Computed values

AgCuHgSiS$_{4}$ (Pc, monoclinic) / DFT-HSE06 / calculated minimum direct band gap 1.97 eV
AgCuZnSiTe$_{4}$ (I$\bar{4}$, tetragonal), temperature: 600, bands: hse06, carriers: holes, doping: 19 / r2SCAN's bands fitted to HSE06's (with spin-orbit coupling) / input bandgap (HSE06+SOC) 1.47 eV
AlV$_{3}$O$_{6}$ (C2, monoclinic) / r2SCAN+U / E$_{f}$ -2.66 eV atom⁻¹
MgZn$_{4}$S$_{5}$ (P3m1, trigonal) / DFT-r2SCAN / density ρ 3.67 g cm⁻³ / decomposition energy ΔE$_{d}$ (compound minus competing phases) 18 meV per atom / cohesive energy E$_{c}$ 3.34 eV atom⁻¹
Sn$_{2}$SeS (P2$_{1}$/m, monoclinic) / DFT-r2SCAN / bulk modulus B 24 GPa
Ca$_{2}$ZnO$_{3}$ (Cmc2$_{1}$, orthorhombic) / DFT-r2SCAN / volume per atom 14.7 Å3/atom
Zr$_{6}$ZnSb$_{2}$ (P$\bar{6}$2m, hexagonal) / DFT-r2SCAN / E$_{f}$ -0.62 eV atom⁻¹
HgCdS2 (P3m1) / DFT-r2SCAN / phonon thermal conductivity κ$_{ph}$ in the direction where it is highest, from the Boltzmann equation with r2SCAN at room temperature 2.03 W/mK
rhombohedral BS / DFT-HSE06 / calculated minimum direct band gap 4.27 eV
zircon-type DyAsO$_{4}$ / DFT-HSE06 / E$_{f}$ -2.51 eV atom⁻¹
Zr$_{9}$TiIn$_{2}$ (P4/mmm, tetragonal) / PBEsol with the coupling to phonons / linear specific heat coefficient 46.58 mJ/(mol K²)
Li$_{2}$RhGa (F$\bar{4}$3m, cubic), compare: elements / RPBE / V$_{RPBE}$ 13.91 Å3/atom / ΔE$_{f}$ (RPBE) -0.458 eV atom⁻¹ [lab value: volume 13.72 Å³/atom (diffraction)]